compound	symmetry	case	functional	remark	result	measured
tetragonal AlCoCu2	P4mm	-	LDA	-	density of states within about 0.2 eV of the Fermi level 0.542 states/eV per atom; mean Fermi velocity 3.380 10⁵ m/s; largest spin moment on one atom 0.044 μB	-
rorisite (CaFCl)	P4/nmm	-	WC	-	mean electron mass 0.63 m_e	-
alpha-Ti	-	+1.5% biaxial strain in the (0001) plane	PBEsol	-	volume 17 Å³/atom	unstrained Ti (P63/mmc): volume = 17.66 Å³/atom (diffraction)
cubic Mo2NbZr	Fm-3m	-	MACE-MPA-0 (machine-learned potential)	-	longitudinal speed of sound in a polycrystal 5.237 km/s; transverse speed of sound in a polycrystal 1.692 km/s; elastic Debye temperature 219.3 K	-
cubic Ga3Pt	Pm-3n	on the lattice of Ti3Pt	LDA	-	density of states within about 0.2 eV of the Fermi level 0.379 states/eV per atom	-
trigonal HgMg2S3	P3m1	-	WC	-	mean electron mass 0.15 m_e	-
breithauptite (NiSb)	-	-	PBEsol	-	energy of formation -0.3 eV/atom	formation enthalpy = -66.2 kJ/mol (γ)
rhombohedral ordered Sc0.5Al0.5N	R3m	-	PBE	doubtful	hole mass (harmonic mean over directions) 4.323 m_e	-